Calculated properties

When rhombohedral NbZr2Hf2O10 [R-3m] is calculated with MACE-MPA-0 (machine-learned potential) (remark: without LO-TO splitting), the top zone-centre optical mode is 605 cm⁻¹. We ran PET-OMat-S (machine-learned potential) on orthorhombic NiMgF4 [Cmmm] (remark: without LO-TO splitting) and found that its top zone-centre optical mode is 501 cm⁻¹. We ran DFT-PBE on orthorhombic MgSrH4 [Cmc2_1] (at 4 GPa) (remark: without LO-TO splitting) and found that its top zone-centre optical mode is 1497 cm⁻¹. We ran DFT-PBEsol on orthorhombic ordered Cd0.2Hg0.4Zn0.4Te [Imm2] (remark: without LO-TO splitting) and found that its top zone-centre optical mode is 178 cm⁻¹. When Au2I3 [R-3c] is calculated with PET-MAD-S 1.6 (machine-learned potential) (remark: without LO-TO splitting), the top zone-centre optical mode is 124 cm⁻¹. We ran PET-OMat-S (machine-learned potential) on tetragonal ZnCoFe2 [P4/mmm] (remark: without LO-TO splitting) and found that its top zone-centre optical mode is 273 cm⁻¹. We ran DFT-PBEsol on trigonal Zn3SSeTe [P3m1] (remark: without LO-TO splitting) and found that its top zone-centre optical mode is 322 cm⁻¹. We ran SevenNet-l3i5+D3(BJ) (machine-learned potential) on trigonal ordered GaSe0.75S0.25 [P3m1] (remark: without LO-TO splitting) and found that its top zone-centre optical mode is 300 cm⁻¹. Experimentally, GaSe0.75S0.25 (alloy, P-6m2) has a highest zone-centre phonon of 324.9 cm⁻¹ (300 K, Raman scattering). When orthorhombic HfLaNO2 [Pmma] is calculated with SevenNet-0 (machine-learned potential) (remark: without LO-TO splitting), the top zone-centre optical mode is 822 cm⁻¹. We ran DFT-PBE on tetragonal PbSiGe2 [P-4m2] (remark: without LO-TO splitting) and found that its top zone-centre optical mode is 336 cm⁻¹. When monoclinic Al2Ga2NP3 [Pm] is calculated with PET-OMAD-S (machine-learned potential) (remark: without LO-TO splitting), the top zone-centre optical mode is 569 cm⁻¹. When rhombohedral B2NP [R3m] is calculated with PET-MAD-S 1.6 (machine-learned potential) (remark: without LO-TO splitting), the top zone-centre optical mode is 1007 cm⁻¹. When hexagonal CrTaN2 [P-6] is calculated with MACE-MPA-0 (machine-learned potential) (remark: without LO-TO splitting), the top zone-centre optical mode is 569 cm⁻¹. We ran DFT (LDA) on a free-standing 2D crystal of Bi2Se2Te (+0.8% biaxial strain in its plane) (remark: without LO-TO splitting) and found that its top zone-centre optical mode is 170 cm⁻¹. We ran DFT-r2SCAN on wurtzite cadmium sulphide (remark: without LO-TO splitting) and found that its top zone-centre optical mode is 297 cm⁻¹. Experiment gives CdS (F-43m) a highest zone-centre phonon of 246 cm⁻¹ (film, 4.1 nm, 100 K, in situ resonant Raman). When trigonal Ni2MgO3 [P-3m1] (-3% biaxial strain in the (0001) plane) is calculated with PET-OMat-S (machine-learned potential) (remark: without LO-TO splitting), the top zone-centre optical mode is 604 cm⁻¹. We ran DFT-PBEsol on rhombohedral sodium antimonate [R3c] (remark: doubtful; without LO-TO splitting) and found that its top zone-centre optical mode is 703 cm⁻¹. When HfCo2 [Fd-3m] (at 9 GPa) is calculated with DFT (LDA) (remark: without LO-TO splitting), the top zone-centre optical mode is 368 cm⁻¹. We ran DFT-PBEsol on trigonal ordered K1.5Na0.5CrO4 [P-3m1] (+2% uniaxial strain along [0001]) (remark: without LO-TO splitting) and found that its top zone-centre optical mode is 980 cm⁻¹. As measured, unstrained K1.5Na0.5CrO4 (P-3m1) has a highest zone-centre phonon of 943.5 cm⁻¹ (powder, 297 K, infrared absorption). We ran PET-MAD-S 1.6+D3(BJ) (machine-learned potential) on trigonal ordered In0.75Ga0.25Se0.75S0.25 [P3m1] (remark: without LO-TO splitting) and found that its top zone-centre optical mode is 287 cm⁻¹. We ran SevenNet-l3i5 (machine-learned potential) on monoclinic ordered K0.5Na0.5Co2Se2 [C2/m] (remark: without LO-TO splitting) and found that its top zone-centre optical mode is 232 cm⁻¹. When rhombohedral GeBi2Te4 [R-3m] (-1% biaxial strain in the (0001) plane) is calculated with GFN1-xTB (tight binding) (remark: without LO-TO splitting), the top zone-centre optical mode is 184 cm⁻¹. In the lab, unstrained GeBi2Te4 (R-3m) shows a highest zone-centre phonon of 152 cm⁻¹ (single crystal, 300 K, Raman scattering). When monoclinic Zr4GeAs7 [Pm] is calculated with PET-MAD-S 1.6 (machine-learned potential) (remark: without LO-TO splitting), the top zone-centre optical mode is 251 cm⁻¹. When rhombohedral Zn2Pb3S3Se2 [R3m] is calculated with PET-OMat-S (machine-learned potential) (remark: without LO-TO splitting), the top zone-centre optical mode is 260 cm⁻¹. When 3C-silicon carbide [F-43m] is calculated with SCAN (remark: without LO-TO splitting), the top zone-centre optical mode is 789 cm⁻¹. Experiment gives it a highest zone-centre phonon of 797.5 cm⁻¹ (3C (zinc blende), 292 K, FTIR reflectance). When tetragonal ordered Hf0.5Zr0.5GeO4 [I-4] is calculated with SevenNet-0 (machine-learned potential) (remark: without LO-TO splitting), the top zone-centre optical mode is 725 cm⁻¹. We ran MACE-MPA-0 (machine-learned potential) on monoclinic InHg2AgSe4 [Cm] (remark: without LO-TO splitting) and found that its top zone-centre optical mode is 192 cm⁻¹. We ran PET-OMat-S (machine-learned potential) on ScGeSbTe4 [I-4m2] (remark: without LO-TO splitting) and found that its top zone-centre optical mode is 178 cm⁻¹. We ran SevenNet-l3i5+D3(BJ) (machine-learned potential) on LaScAl2O6 [R32] (remark: without LO-TO splitting) and found that its top zone-centre optical mode is 751 cm⁻¹. When orthorhombic GaLuPAs [Pmm2] is calculated with PET-OMat-S (machine-learned potential) (remark: without LO-TO splitting), the top zone-centre optical mode is 298 cm⁻¹. We ran DFT (LDA) on fluorite-type nickel disilicide (remark: without LO-TO splitting) and found that its top zone-centre optical mode is 336 cm⁻¹. We ran DFT (LDA) on anti-CdI2-type tantalum hemicarbide (remark: without LO-TO splitting) and found that its top zone-centre optical mode is 685 cm⁻¹.